C8H8OS2 (P21): theory against experiment

Volume: expt.: 10.84 Å³/atom (300 K, diffraction) | calculated: r2SCAN+rVV10 10.15 Å³/atom